First-principles data

| Compound | Symmetry | System | expt. | Theory | Remark | Result |
|---|---|---|---|---|---|---|
| SrCa4O5 | R-3m | - | - | DFT (r2SCAN) | - | atomic volume 14.4 Å^3/atom |
| K2LiGaAs2 | Cmce | - | - | r2SCAN+rVV10 | - | density ρ 3.48 g/cm^3; signed distance to the hull of all other phases (positive above) -78 meV/atom; cohesion energy 2.83 eV per atom |
| zinc-blende magnesium sulfide | - | - | - | DFT (r2SCAN) | - | surface energy of the most stable (001) termination 1.122 J m⁻² |
| NbSiO4 | I41/amd | Li in an interstitial position | - | DFT (r2SCAN) | - | binding energy of a single interstitial Li atom -0.16 eV; intercalation voltage for one added Li atom -0.16 V; V(host + one Li atom) − V(host) 7.7 Å^3; change in total magnetization of the cell upon insertion of one Li atom 1 Bohr magnetons |
| famatinite Cu3SbS4 | I-42m | - | - | r2SCAN+rVV10 | - | proportion of the equilibrium crystal habit covered by {001} faces 1.4 % |
| YBiTe3 | R3m | neutral Bi vacancy | - | r2SCAN+rVV10 | unsure | change in total supercell magnetisation on introducing a vacancy 0.00 Bohr magnetons |
| MgNiSnO4 | Imma | - | - | DFT (r2SCAN) | - | maximum local magnetic moment 1.65 Bohr magnetons; magnetic polarization J 0.00 T; energy change from FM to the most stable non-FM ordering -5 meV per magnetic atom |
| KNaTe | Pnma | - | - | hybrid DFT (HSE06) | - | calculated smallest valence-to-conduction band separation at the same k-point 2.89 eV |
| Sr16YSc15O40 | Cm | - | - | hybrid DFT (HSE06) | - | calculated smallest valence-to-conduction band separation at the same k-point 5.44 eV; bandgap calculated with spin–orbit coupling (SOC) 5.34 eV |
| Cu2MgSiSe3S | Cm | - | - | hybrid DFT (HSE06) | - | calculated smallest valence-to-conduction band separation at the same k-point 2.23 eV; bandgap calculated with spin–orbit coupling (SOC) 2.20 eV |
| corundum-type Mg4Ta2O9 | P-3c1 | - | - | DFT (r2SCAN) | - | hole polaron level above the VBM 2.28 eV; stabilisation energy of the self-trapped hole relative to the delocalised hole 0.862 eV |
| (105)-oriented AuBe8Ge7As16 surface | I-4 | - | - | DFT (r2SCAN) | - | surface energy 0.89 J m⁻² |
| CdSnSbP | Cc | In on Sn's site | - | the study of a defect (r2SCAN+rVV10, against HSE06's band edges) | - | defect formation energy (DFE) with EF at the center of the band gap, under defect-favoring growth conditions 0.35 eV |
| eta-Ti4Zn2N | - | - | - | DFT (r2SCAN) | - | calculated E_gap 0.00 eV |
| Gd3Pd4Si4 | Immm | - | - | r2SCAN+rVV10 | - | enthalpy of formation -0.94 eV per atom |
| Ag3PS4 | Pmn21 | Pd on Ag's site | - | the study of a defect (r2SCAN+rVV10, against HSE06's band edges) | - | defect formation energy (DFE) with EF at the center of the band gap, under defect-favoring growth conditions 1.02 eV |
| GaAl7O12 | R-3 | Zn replacing Ga | - | r2SCAN, against HSE06's band edges | - | defect acceptor level above the valence band edge 1.96 eV; depth of the defect's deepest level from the nearer band edge 1.96 eV |
| Hg3BeS4 | I-42m | - | - | an optimally tuned hybrid (PBE-based) | - | SR exact-exchange weight from optimal tuning 24.9 %; spread of the WF selected for tuning 2.37 Å² |
| CdSc2O4 | Fd-3m | - | - | hybrid DFT (HSE06) | - | calculated smallest valence-to-conduction band separation at the same k-point 4.49 eV; bandgap calculated with spin–orbit coupling (SOC) 4.48 eV |
| Te17Se12 | P1 | - | - | a search for surface states (r2SCAN+rVV10) | may differ on a face or cut of like energy | calculated energy range of the band gap covered by surface states 0.67 eV |
| Fe4Ni3 | I4/mmm | (107) surface | - | DFT (r2SCAN) | - | surface energy 2.34 J m⁻² |
| CeBi3S6 | P21/m | - | - | r2SCAN+rVV10 | - | calculated E_gap 0.62 eV |
| Ba16Sc7TiMo8O48 | Fmm2 | - | - | r2SCAN+U | - | density ρ 6.19 g/cm^3; signed distance to the hull of all other phases (positive above) 0 meV/atom |
| SrSb2O4 | C2/m | - | - | DD-r2SCANH with spin-orbit coupling | - | difference between the lowest direct and fundamental band gaps (E_dir − Eg) in DD-r2SCANH 0.32 eV |
| wurtzite-derived Mg2SbN3 | Cmc21 | - | - | DFT (r2SCAN) | - | electronic part of the relative permittivity at the r²SCAN level 4.99 |
| MgTi2O4 | R3m | (0001) surface | - | DFT (r2SCAN) | - | surface energy 1.50 J m⁻² |
| BaZn2(AsO4)2 | P21/c | - | - | hybrid DFT (HSE06) | - | calculated smallest valence-to-conduction band separation at the same k-point 5.20 eV |
| Nb4GeC3 | P63/mmc | - | - | DFT (r2SCAN) | - | shear modulus 132 GPa; elastic modulus (E) 334 GPa |
| HfPt6Pb | P4/mmm | - | - | DFT (r2SCAN) | - | net magnetic moment μ 0.00 Bohr magnetons per atom |
| spinel magnesium scandium sulfide | - | - | volume 21.43 Å³/atom (diffraction) | DFT (r2SCAN) | - | atomic volume 21.6 Å^3/atom |
| CdSn2Te3 | P-3m1 | elements: metals | - | r2SCAN+rVV10 | - | lowest energy change on exchanging the positions of two dissimilar atoms -0.07 eV |
| Hg3InI4 | Cmcm | - | - | r2SCAN+rVV10 | - | atomic volume 38.1 Å^3/atom |